Simulation summary

Calculations on Ti6ReMoNi4 (space group I4/mmm) with SOGGA yield a cell volume per atom of 13.7 A^3/atom.

With DFT-PBEsol, we obtain for NbPt3 (space group Pm-3m, No. 221) ((001) in-plane biaxial strain of +0.5%) a cell volume per atom of 15.5 A^3/atom. When unstrained NbPt3 (P21/m) is measured, the volume is 15.35 Å³/atom (diffraction).

With PET-MAD-S 1.6 (machine-learned potential), we obtain for SrCuGe (space group P63/mmc, No. 194) ((11-20) in-plane biaxial strain of +0.8%) a cell volume per atom of 23.5 A^3/atom.

With PET-OMat-S (machine-learned potential), we obtain for Ni3PtN (space group Pm-3m, No. 221) a cell volume per atom of 11.0 A^3/atom.

With DFT-PBEsol, we obtain for GaB4P4Sb (space group Imm2, No. 44) a cell volume per atom of 14.2 A^3/atom.

With DFT (LDA), we obtain for AsSeBr (space group P21/m) a cell volume per atom of 25.0 A^3/atom.

With DFT (LDA), we obtain for CsGeSbI6 (space group P312, No. 149) (remark: doubtful: it relaxed to a cell whose proportions differ from the given one's by over 8%) a cell volume per atom of 44.3 A^3/atom.

With DFT (r2SCAN), we obtain for ordered GaSb0.5P0.5 (space group I-42d, No. 122) a cell volume per atom of 24.1 A^3/atom.

Calculations on ordered MoS0.5SeTe0.5 (space group Pm, No. 6) ((001) in-plane biaxial strain of +1%) with r2SCAN+D3(BJ) yield a cell volume per atom of 21.4 A^3/atom.

Calculations on MgScInAl (space group Pmmm, No. 47) with r2SCAN+D3(BJ)-ATM yield a cell volume per atom of 19.9 A^3/atom.

With SevenNet-l3i5 (machine-learned potential), we obtain for ordered CaCu2Te1.5Se0.5 (space group Cm, No. 8) (at 3 GPa) a cell volume per atom of 22.1 A^3/atom.

Calculations on BaN2 (space group I4/mmm, No. 139) with GAM yield a cell volume per atom of 19.5 A^3/atom. When BaN2 (C2/c) is measured, the volume is 18.39 Å³/atom (295 K, diffraction).